Simulation summary

With DFT-PBE, we obtain for K<sub>2</sub>Sn<sub>2</sub>S<sub>5</sub> [C2/c] a mean atomic volume of 27.9 A^3/atom.
Calculations on CaTiSiO5 [C2/c] with AM05 yield a mean atomic volume of 11.5 A^3/atom. Measurements on it find a volume of 12.44 Å³/atom (diffraction).
Calculations on orthorhombic WTe<sub>2</sub> with LAK yield a mean atomic volume of 29.0 A^3/atom.
Calculations on Cs<sub>2</sub>HgSe<sub>2</sub> [Pbam] with SCAN yield a mean atomic volume of 41.2 A^3/atom. Experimentally, it has a volume of 39.83 Å³/atom (100 K, diffraction).
Calculations on monoclinic perovskite BiMnO<sub>3</sub> [C2/c] with RPBE yield a mean atomic volume of 13.0 A^3/atom.
With OFR2, we obtain for CdCl2-type NiI<sub>2</sub> [R-3m] a mean atomic volume of 29.2 A^3/atom.
Calculations on perovskite BaZrS<sub>3</sub> with r2SCAN+D3 yield a mean atomic volume of 24.8 A^3/atom.
Calculations on fangite (Tl<sub>3</sub>AsS<sub>4</sub>) with SCAN yield a mean atomic volume of 28.2 A^3/atom. As measured, it has a volume of 27.39 Å³/atom (diffraction).
With r2SCAN+D3, we obtain for monazite-type EuPO<sub>4</sub> a mean atomic volume of 11.8 A^3/atom. When it is measured, the volume is 11.73 Å³/atom (diffraction).
Calculations on cubic Laves phase HfZn<sub>2</sub> with LAK yield a mean atomic volume of 16.9 A^3/atom. In experiments on HfZn2 (Fd-3m), the volume is 16.34 Å³/atom (diffraction).
With BEEF-vdW, we obtain for Dy<sub>4</sub>GaSbS<sub>9</sub> [Aea2] a mean atomic volume of 22.5 A^3/atom. Measurements on Dy4GaSbS9 (Aea2) find a volume of 21.73 Å³/atom (293 K, diffraction).
With BLYP, we obtain for C15 LaPt<sub>2</sub> a mean atomic volume of 21.6 A^3/atom. Measurements on it find a volume of 19.58 Å³/atom (diffraction).
With vdW-DF3-opt2, we obtain for Li<sub>4</sub>GeS<sub>4</sub> [Pnma] a mean atomic volume of 18.4 A^3/atom. In experiments on it, the volume is 18.59 Å³/atom (diffraction).
Calculations on Sm<sub>4</sub>GaSbS<sub>9</sub> [Aea2] with OFR2 yield a mean atomic volume of 22.4 A^3/atom. In experiments on it, the volume is 22.52 Å³/atom (293 K, diffraction).
Calculations on AuBe5-type ZrNi<sub>5</sub> [F-43m] with MS2 yield a mean atomic volume of 12.2 A^3/atom.
With DFT-HSE06, we obtain for AlOCl [Pmmn] a mean atomic volume of 16.7 A^3/atom. In experiments on it, the volume is 16.71 Å³/atom (diffraction).
With r2SCAN+D4, we obtain for BaCuTeF [P4/nmm] a mean atomic volume of 22.7 A^3/atom.
Calculations on CoPS3 [C2/m] with optB86b-vdW yield a mean atomic volume of 17.4 A^3/atom.
With DFT-PBE, we obtain for CsOH [Cmc2<sub>1</sub>] a mean atomic volume of 19.8 A^3/atom.
Calculations on orthorhombic ZnGeN2 [Pna21] with B3LYP yield a mean atomic volume of 11.7 A^3/atom. When ZnGeN2 (Pna21) is measured, the volume is 11.40 Å³/atom (diffraction).
Calculations on Heusler Ni<sub>2</sub>VSn [Fm-3m] with MACE-MPA-0 (a learned potential that was trained on PBE), at its own relaxed structure and not DFT's (remark: in space group I4/mmm) yield a mean atomic volume of 13.8 A^3/atom. In the lab, Ni2VSn (Fm-3m) shows a volume of 13.74 Å³/atom (diffraction).
Calculations on L12 HfRh<sub>3</sub> with DFT-r2SCAN yield a mean atomic volume of 15.0 A^3/atom. As measured, HfRh3 (Pm-3m) has a volume of 14.96 Å³/atom (diffraction).
Calculations on InCl<sub>3</sub> [C2/m] with vdW-DF3-opt2 yield a mean atomic volume of 26.3 A^3/atom.
With HSE06+D3, we obtain for Nb<sub>2</sub>CAs MAX phase [P6<sub>3</sub>/mmc] a mean atomic volume of 13.6 A^3/atom.